First-principles data

With HSE06, we obtain for Sr3MoO6 [P21/c] (under 4 GPa pressure) a calculated band gap of 3.74 eV. Calculations on K2HgSiSSe3 [Cm] with MACE-MPA-0 (machine-learned potential) yield a lowest optical phonon at the zone centre (negative if imaginary) of 41.88 cm⁻¹. Calculations on Mg2RuH6 [Fm-3m] (under 3 GPa pressure) with MS2 (remark: doubtful) yield a hole mass (harmonic mean over directions) of 7.282 m_e. With MACE-MPA-0 (machine-learned potential), we obtain for TiAuAg [I4mm] (using the ScAuAg cell parameters) an elastic constant C11 of 49.14 GPa, an elastic constant C12 of 71.82 GPa, an elastic constant C13 of 53.04 GPa, an elastic constant C33 of 158.1 GPa and an elastic constant C44 of 43.73 GPa. With PBEsol, we obtain for Co2Ni3Pt5Cu6 [P1] (P1 site ordering, fraction of unlike pairs = 62%) a magnetic moment of 0.37 μB per atom. When LiTaO3 (R3c) at ambient pressure is measured, the smallest direct gap is 4.9 eV (298 K). With PBEsol, we obtain for lithium tantalate (LiTaO3) [Pnma] (under 12 GPa pressure) a calculated smallest direct gap of 2.883 eV. Calculations on MnCr2GeS6 [R3] (R3 site ordering, fraction of unlike pairs = 38%) with PET-OMat-S (machine-learned potential) yield a volume of 17.3 Å³ per atom. Calculations on CsKMgPb [Ama2] with PBEsol yield a volume of 43.2 Å³ per atom. Calculations on Pb3ZnS3Se [R3m] with PET-OMat-S (machine-learned potential) yield a volume of 25.7 Å³ per atom. With SevenNet-0 (machine-learned potential), we obtain for ScTiNb2Si2 [Ima2] (remark: doubtful: it relaxed to a cell whose proportions differ from the given one's by over 8%) a shear modulus (Hill average) of 31.64 GPa, a Young's modulus (Hill average) of 88.22 GPa, a Poisson's ratio (Hill average) of 0.394, a longitudinal speed of sound in a polycrystal of 5.855 km/s, a transverse speed of sound in a polycrystal of 2.448 km/s and an elastic Debye temperature of 317.2 K. With r2SCAN, we obtain for InAl3As2P2 [P3m1] a calculated smallest direct gap of 2.118 eV. With PBEsol+DMFT, we obtain for Ca3Mo2O7 [I4/mmm] (on the lattice of Ca3Mn2O7) a largest lasting moment of a d shell in the paramagnet of 0.417 μB, a largest instantaneous moment of a d shell of 1.690 μB and a mass enhancement of the quasiparticles of 1.403. With rev-vdW-DF2, we obtain for sulfur (S) [Pnnm] a calculated smallest direct gap of 2.150 eV. With rVV10, we obtain for C26H16O2 [P21/c] (at 0.5 GPa) an electron effective mass of 1.23 electron masses. With PBEsol+U+SOC, we obtain for CmO2 [Fm-3m] a magnetic moment of 1.89 μB per atom. With HSE06, we obtain for KNiCl3 [Pm-3m] (remark: not the ground state; doubtful) a bulk modulus of 48 GPa. Calculations on Ti4P5 [I4/m] with PBEsol yield a density of states within about 0.2 eV of the Fermi level of 0.413 states/eV per atom. With r2SCAN, we obtain for BAl4AsSb4 [Imm2] a density of 4.359 g/cm³, a mean distance to the nearest neighbour of 2.473 Å, a lattice constant a of 4.175 Å, a lattice constant b of 21.09 Å, a lattice constant c of 5.889 Å and a mean distance from the B site to its 4 nearest neighbours of 2.342 Å. Calculations on In2Al5Sb6As [R3m] with PET-MAD-S 1.6+D3(BJ) (machine-learned potential) yield a shear modulus (Hill average) of 25.12 GPa, a Young's modulus (Hill average) of 64.86 GPa, an elastic constant C11 of 88.75 GPa, an elastic constant C12 of 34.61 GPa, an elastic constant C13 of 29.19 GPa and an elastic constant C33 of 101.5 GPa. With r2SCAN, we obtain for ScPd6Sn2 [P-62m] an elastic constant C33 of 149.7 GPa, an elastic constant C44 of 41.07 GPa, a Poisson's ratio (Hill average) of 0.362, a longitudinal speed of sound in a polycrystal of 4.394 km/s, a transverse speed of sound in a polycrystal of 2.042 km/s and an elastic Debye temperature of 267.5 K. As measured, PbHfO3 (perovskite, Pbam) at ambient pressure has a band gap of 3.4 eV (optical measurement). Calculations on PbHfO3 [I4/m] (at 5 GPa) with HSE06 yield a calculated smallest direct gap of 3.072 eV. With PBEsol+D3, we obtain for Li2BeSiTe4 [P1] a hole mass (harmonic mean over directions) of 0.608 m_e. With vdW-DF3-opt2, we obtain for CaPd6Bi [Amm2] (remark: doubtful: it includes the strain energy of another functional's geometry) an energy relative to the P4/mmm order of -3.488 meV/atom. As measured, SnS (orthorhombic, Pnma) has a hole mass of 0.95 m_e (density-of-states). Calculations on tin monosulfide (SnS) [P21/m] with TASK yield a hole mass (harmonic mean over directions) of 0.204 m_e. With r2SCAN, we obtain for CuSiAsS [R3m] a volume of 19.0 Å³ per atom. With r2SCAN+rVV10, we obtain for Sc8Se3 [R-3m] a formation energy of -0.90 eV per atom. With r2SCAN, we obtain for Sn7Ge2Si5 [R3m] a lattice constant a of 4.266 Å, a lattice constant c of 73.55 Å, a density of 4.798 g/cm³ and a mean distance to the nearest neighbour of 2.545 Å. With r2SCAN+rVV10, we obtain for SnZrS2Se2 [C2/m] a density of states within about 0.2 eV of the Fermi level of 0.133 states/eV per atom. Calculations on Cr3W6Ta2 [C2/m] with vdW-DF-C09 yield a density of states within about 0.4 eV of the Fermi level of 0.611 states/eV per atom. Calculations on AsTe [Fm-3m] (+1% [001] uniaxial strain) with r2SCAN yield a density of 6.496 g/cm³, a mean distance to the nearest neighbour of 2.947 Å, a shortest distance from As to its first shell of neighbours of 2.947 Å, a longest distance from As to its first shell of neighbours of 2.981 Å and a mean transverse strain of -0.175 %. With r2SCAN, we obtain for BaCo2Ge [P63/mmc] a density of states within about 0.2 eV of the Fermi level of 0.318 states/eV per atom, a spin polarisation near the Fermi level of -18.75 % and a largest spin moment on one atom of 1.775 μB. With MVS, we obtain for Al3In3P2N3Sb [Pmm2] (+1% biaxial strain parallel to (100), zero out-of-plane strain) a density of states within about 0.4 eV of the Fermi level of 0.195 states/eV per atom.